Calculated properties

| Crystal | Space group | System | Functional | Remark | Result | measured |
|---|---|---|---|---|---|---|
| Hg2Si2S3Te3 | C2/m | - | rev-vdW-DF2 | - | density 6.190 g/cm³; mean distance to the nearest neighbour 2.481 Å; lattice constant a 18.10 Å; lattice constant b 3.765 Å; lattice constant c 8.037 Å; β of the conventional cell 113.5 ° | - |
| tetragonal BaTiO3 | P4mm | +0.5% uniaxial strain along [001] | TPSS | doubtful | hole mass (harmonic mean over directions) 1.263 m_e | - |
| Cu₂InGaO₄ | Imm2 | - | DFT-LDA | - | mean electron mass 0.46 electron masses | - |
| β-NaS | P6₃/mmc | - | DFT (PBE) | - | theoretical smallest direct gap 1.216 eV | - |
| PbCu₂O₂ | I4₁/amd | - | DFT (PBE) | without LO-TO splitting | top optical phonon 579 cm⁻¹ | - |
| K₂FeSi₂O₆ | C222₁ | - | PBE+U | - | net moment 0.36 μB per atom | - |
| SbTaAs₂Cl₂ | P3m1 | at a pressure of 4 GPa | DFT-LDA | - | density of states within about 0.2 eV of the Fermi level 0.757 states/eV per atom | - |
| PbCdSSe | R3m | +1% [0001] uniaxial strain | revTPSS | - | energy relative to the unstrained cell 0.393 meV/atom; uniaxial stress, positive in tension 0.524 GPa | - |
| RuVO₄ | Cmmm | (001) plane strained biaxially by +1.5% | BLYP | - | density of states within about 0.2 eV of the Fermi level 0.537 states/eV per atom | - |
| AgCuSe | P4/nmm | - | PET-OMAD-S (machine-learned potential) | - | elastic constant C11 116.0 GPa; elastic constant C12 67.44 GPa; elastic constant C13 73.85 GPa; elastic constant C33 134.4 GPa; elastic constant C44 -13.56 GPa | - |
| Ba₂TiSnO₆ | P4/mmm | uniaxial [001] strain of +2.4%, laterally clamped | DFT (r2SCAN) | - | mean electron mass 0.39 electron masses | - |
| Au | Fm-3m | at 8 GPa | PBE+D3(BJ) | - | volume 16.8 Å³ per atom | Au (Fm-3m) at ambient pressure: volume = 16.88 Å³/atom (293 K, diffraction) |